First-principles data

Zr2CuP2 (P63/mmc) by HSE06 → average volume per atom 16.3 Å³/atom
TiMnV4Mo2 (Pmmn), (2,2) superlattice by PET-OMat-S (machine-learned potential) → heat of formation -0.07 eV atom⁻¹
ordered Rb0.5K0.5BaP (P-4m2), (2,2) superlattice by MS2 (remark: doubtful: it includes the strain energy of another functional's geometry) → heat of formation -0.73 eV atom⁻¹
PtPdSi (P4/nmm) by PET-OMat-S (machine-learned potential) → average volume per atom 15.3 Å³/atom
TiIrRhZn (F-43m) by r²SCAN → average volume per atom 14.0 Å³/atom
NiTi martensite by PBEsol → average DOS within approximately ±0.4 eV of the Fermi level 0.929 states/eV per atom
Sb2S2Te, nanosheet, parallel bilayer, S-on-Te stacking by HSE06+D3 → calculated direct gap Eg,dir 1.515 eV, bilayer binding energy 0.218 J m-2
Ti2RhAu3 (P4mm) by rMS-RPBEl → average DOS within approximately ±0.4 eV of the Fermi level 0.599 states/eV per atom
W8CoNi (P4/m), (1,1) superlattice by r²SCAN (remark: doubtful: it includes the strain energy of another functional's geometry) → heat of formation 0.22 eV atom⁻¹
MnZnMo2O8 (P-1), (2,2) superlattice by PBEsol → heat of formation -1.88 eV atom⁻¹
ordered Ga0.5Al0.5Se0.5S0.5, nanosheet, 180°-twisted bilayer, Se-on-S stacking by r2SCAN-L (remark: doubtful) → E_vac − E_CBM 3.30 eV
NbIrSi (F-43m) by RPA@r2SCAN → heat of formation -0.70 eV atom⁻¹
ordered ZrSnS2.5SeTe0.5 (P3m1), (2,2) superlattice by r2SCAN+D3(BJ) → average volume per atom 24.8 Å³/atom
RbZnAs (P63/mmc) by PBEsol → calculated VBM–CBM gap 0.28 eV
ordered Na0.5Li0.5CaCl3 (R3), (1,1) superlattice by r²SCAN → electron band mass 0.44 m_0
In4AlBP2Bi4 (C222), (2,2) superlattice by PBEsol → average volume per atom 29.1 Å³/atom
Fe2CoNi2Ir7 (Cmmm), (1,1) superlattice by MACE-MPA-0 (machine-learned potential) → modulus of rigidity (Hill average) 146.7 GPa, Hill Young's modulus EH 375.4 GPa, ω_max(Γ) of the simulation cell 217.3 1/cm, νH 0.279, aggregate compressional wave velocity VP 5.319 km/s, isotropic aggregate VS 2.943 km/s
MgY3Al2 (P4/mmm) by HSE06 → calculated VBM–CBM gap 0.00 eV
ZrSnPt2S2Se6 (Pm), (1,1) superlattice by r2SCAN+D3(BJ) → average volume per atom 23.0 Å³/atom
Ta2WTi (P4/mmm) by r2SCAN+SOC → average volume per atom 17.2 Å³/atom
TiW (Pm-3m) by r2SCAN+SOC → average DOS within approximately ±0.4 eV of the Fermi level 1.466 states/eV per atom
Li2RuIrNi2Ga2 (P-4m2), (2,2) superlattice by r²SCAN → ρ 9.665 g/cm^3, average nearest-neighbour interatomic distance 2.499 Å, lattice parameter a 4.090 Å, cell parameter along the c axis 11.59 Å, average distance d_avg from Ir to the 8 nearest atoms 2.508 Å, average distance d_avg from Ru to the 8 nearest atoms 2.503 Å
CuInTe2 (Pmn2_1) by PET-OMat-S (machine-learned potential) → incompressibility 40 GPa; vs observed: CuInTe2 (I-42d): bulk modulus = 45.4 GPa
Sb2As5P5 (Pm), 1 + 1 superlattice by PET-OMAD-S (machine-learned potential) → average volume per atom 20.9 Å³/atom
Hf2IrPdSi2 (P2_1/c), (2,2) superlattice by PET-OMAD-S (machine-learned potential) → average volume per atom 15.6 Å³/atom
MnNbCo4 (F-43m), (1,1) superlattice by MACE-MPA-0 (machine-learned potential) → incompressibility 167 GPa
MnP-type PtSi by r²SCAN → average DOS within approximately ±0.4 eV of the Fermi level 0.228 states/eV per atom
Ni8N (Fm-3m) by PBEsol → ρ 8.912 g/cm^3, average nearest-neighbour interatomic distance 1.982 Å, lattice parameter a 7.117 Å, ⟨dNN⟩ for Ni 2.001 Å; vs observed: Ni8N (Fm-3m): a = 7.25 Å (film, electron diffraction)
LaRhBN (P4/nmm) by TM → calculated VBM–CBM gap 0.00 eV
Ti2PSe2, nanosheet, 180°-twisted bilayer, Se-on-P stacking by rVV10 → E_vac − EF 5.46 eV
Fe3CoAl4 (P4/mmm) by TM → net magnetization 0.22 μB/atom
V2MnAl (P4_2/mmc) by vdW-DF-cx → average DOS within approximately ±0.4 eV of the Fermi level 0.821 states/eV per atom